Simulation summary

VFeN₂Cl₂ (space group #187), +2% strain applied along the [11̄00] axis by rev-vdW-DF2 → net magnetization 0.7 μB per atom
Pd₂VTe₄Se₂ (space group #156) by PBE → net magnetization 0.2 μB per atom
Mn2AlGa2 (space group Cmmm) by PBE → net magnetization 1.0 μB per atom
PdFe (space group Pm-3m) by PBE (remark: not the ground state) → net magnetization 1.7 μB per atom [experiment: PdFe (alloy, Fm-3m): saturation moment per atom = 1.685 μB (magnetic induction)]
Al₄Co (space group #166) by PBE → net magnetization 0.1 μB per atom
Fe₂LaSrO₆ (space group #123), moments aligned ferromagnetically by PBEsol → net magnetization 0.6 μB per atom
CoNaF₄ (space group #65) by PBE → net magnetization 0.7 μB per atom
SrMnSbF (space group P4/nmm) by RPBE → net magnetization 0.0 μB per atom
Sm3InN (space group Pm-3m), +1.5% uniaxial strain along [001], other dimensions held by PBE → net magnetization 3.4 μB per atom
CrPtLiF₆ (space group #163) by PBE+U → net magnetization 0.1 μB per atom
FeTa₃S₆ (space group #182), -1.5% strain applied along the [0001] axis by HSE06 → net magnetization 0.1 μB per atom
Cu₃Ni₄Co₃ (space group #156), -3% biaxial strain in (0001), no Poisson relaxation by vdW-DF → net magnetization 0.6 μB per atom
Cu₂Ni₂Co (space group #160), ε_biax = -0.5% in the (0001) plane by PBEsol → net magnetization 0.4 μB per atom
Ga₂CrSc (space group #123) by SCAN (remark: not the ground state) → net magnetization 0.7 μB per atom
Zr₃CoO₄F₆ (space group #225) by r2SCAN → net magnetization 0.0 μB per atom
Sr₂SbVO₆ (space group #123) by revPBE → net magnetization 0.2 μB per atom